First-principles data

| compound | symmetry | system | functional | remark | result | experiment |
|---|---|---|---|---|---|---|
| Al<sub>2</sub>PAs | No. 156 | +1% uniaxial strain along [11-20] | LDA | - | calculated band gap 1.13 eV | - |
| KAg2BN2 | I4/mmm | - | PBEsol | - | volume 14.6 Å³/atom | - |
| Ba<sub>2</sub>PbSn<sub>3</sub>O<sub>9</sub> | No. 123 | - | PBEsol | - | calculated smallest direct gap 1.333 eV | - |
| LuInAl<sub>2</sub>O<sub>6</sub> | No. 8 | - | PBEsol | - | mean distance from the Lu site to its 6 nearest neighbours 2.189 Å | - |
| tetragonal BaFe<sub>2</sub>As<sub>2</sub> | No. 139 | +1% uniaxial strain along [110] | PBE | doubtful | density of states within about 0.2 eV of the Fermi level 0.626 states/eV per atom; energy relative to the unstrained cell 0.698 meV/atom; uniaxial stress, positive in tension 1.224 GPa | - |
| α-Ti | No. 194 | - | PBEsol | - | lattice constant a 2.901 Å; lattice constant c 4.590 Å; density 4.752 g/cm³; mean distance to the nearest neighbour 2.841 Å; shortest distance from Ti to another atom 2.841 Å | a = 2.95, c = 4.683 Å (α, hcp), density 4.507 g/cm³ (hcp, 293 K) |
| MnRu<sub>3</sub> | No. 123 | - | PET-OMat-S (machine-learned potential) | - | elastic constant C44 173.1 GPa; Poisson's ratio (Hill average) 0.091; longitudinal speed of sound in a polycrystal 5.193 km/s; transverse speed of sound in a polycrystal 3.482 km/s; elastic Debye temperature 478.7 K | - |
| CdHgZnS<sub>3</sub> | No. 156 | - | SevenNet-0 (machine-learned potential) | - | volume 24.4 Å³/atom | - |
| HfSSe | No. 156 | +6.75% shear strain between [1-100] and [0001] | GW (G0W0@PBE) | - | calculated band gap 1.11 eV | - |
| Cd5S2Se3 | C2/m | - | SevenNet-l3i5 (machine-learned potential) | - | volume 22.7 Å³/atom | - |
| ZnCr<sub>2</sub>Te<sub>4</sub> | No. 227 | - | PET-OMat-S (machine-learned potential) | without LO-TO splitting | highest zone-center phonon frequency 244 cm-1 | - |
| MgInAlO<sub>4</sub> | No. 160 | +1.5% uniaxial strain along [0001], other dimensions held | WC | - | calculated band gap 2.42 eV | - |
| Zr<sub>3</sub>WN<sub>4</sub> | No. 187 | - | PET-OMAD-S (machine-learned potential) | - | shear modulus (Hill average) 139.7 GPa; Young's modulus (Hill average) 354.9 GPa; elastic constant C11 452.9 GPa; elastic constant C12 161.3 GPa; elastic constant C13 167.1 GPa; elastic constant C33 420.2 GPa | - |
| BaCaTi<sub>2</sub>O<sub>6</sub> | No. 123 | - | GLLB-SC | doubtful | hole mass (harmonic mean over directions) 1.365 m_e | - |
| Cs<sub>2</sub>AuInI<sub>6</sub> | No. 123 | - | PBE | - | calculated band gap 0.00 eV | - |
| NiTiF<sub>6</sub> | No. 225 | on the lattice of NiZrF6 | PBE+U | - | net magnetic moment 0.25 μB/atom | - |
| Pb2ZrTiO6 | I4/m | - | SevenNet-0+D3(BJ) (machine-learned potential) | - | volume 13.3 Å³/atom | - |
| NaLaSn<sub>2</sub>O<sub>6</sub> | No. 121 | - | r2SCAN | - | density 6.381 g/cm³; mean distance to the nearest neighbour 2.143 Å; lattice constant a 5.612 Å; lattice constant c 8.184 Å; mean distance from the Sn site to its 6 nearest neighbours 2.049 Å | - |
| GaAlN<sub>2</sub> | No. 26 | -1% uniaxial strain along [010] | PBEsol | - | calculated band gap 3.00 eV | - |
| HfMoV<sub>2</sub>O<sub>8</sub> | No. 3 | - | PBE | - | density 5.649 g/cm³; mean distance to the nearest neighbour 1.957 Å; lattice constant a 5.475 Å; lattice constant b 5.478 Å; lattice constant c 5.641 Å; β of the conventional cell 118.8 ° | - |
| In<sub>5</sub>AlN<sub>6</sub> | No. 8 | - | GFN1-xTB (tight binding) | - | volume 16.5 Å³/atom | - |
| Li<sub>3</sub>PS<sub>4</sub> | No. 121 | - | PBE | - | hole mass (harmonic mean over directions) 1.451 m_e | - |
| LiFeF<sub>4</sub> | No. 65 | - | PBEsol | not the ground state | calculated band gap 0.66 eV | - |
| ZrSeTe | No. 186 | - | TPSS | doubtful: it includes the strain energy of another functional's geometry | formation energy -1.04 eV/atom | - |
| TiTaNbC3 | P3m1 | - | PBE | - | density of states within about 0.2 eV of the Fermi level 0.315 states/eV per atom | - |
| GaAl2As3 | P3m1 | -2.4% biaxial strain in the (0001) plane | r2SCAN | - | calculated smallest direct gap 1.845 eV | - |
| Al<sub>2</sub>CO | No. 187 | - | PBEsol | without LO-TO splitting | highest zone-center phonon frequency 754 cm-1 | - |
| CuNiTe<sub>2</sub> | No. 166 | - | PBEsol | - | volume 18.8 Å³/atom | - |
| Zn5STe4 | R3m | - | SevenNet-l3i5 (machine-learned potential) | - | lowest optical phonon at the zone centre (negative if imaginary) 29.69 cm⁻¹ | - |
| anatase TiO2 | I41/amd | - | GW (G0W0@PBE) | - | calculated band gap 3.56 eV | optical gap 3.2 eV (the edge, not the first allowed direct transition, at room temperature, by optical absorption) |
| Ba<sub>2</sub>PbGeO<sub>6</sub> | No. 123 | - | MACE-MPA-0 (machine-learned potential) | - | formation energy -2.01 eV/atom | - |
| AlWRu | No. 107 | at 16 GPa | PET-OMat-S (machine-learned potential) | - | volume 13.7 Å³/atom | - |